DFT results

DFT (PBEsol) predicts that MoRh<sub>3</sub>Al<sub>2</sub> (P4/mmm) (+1.5% uniaxial strain along [001]) has a cell volume per atom of 13.6 A^3/atom.
DFT (PBEsol) predicts that Ba<sub>2</sub>MnNiAs<sub>2</sub>N (P1) (spins 120° spiral) has a cell volume per atom of 20.3 A^3/atom.
SevenNet-0 (machine-learned potential) gives α-TeO<sub>2</sub> (-2% uniaxial strain along [001]) a cell volume per atom of 15.6 A^3/atom. Experiment gives unstrained TeO2 (P41212) a volume of 14.66 Å³/atom (diffraction).
optPBE-vdW predicts that Nb<sub>2</sub>WAl (P4/mmm) has a cell volume per atom of 17.1 A^3/atom.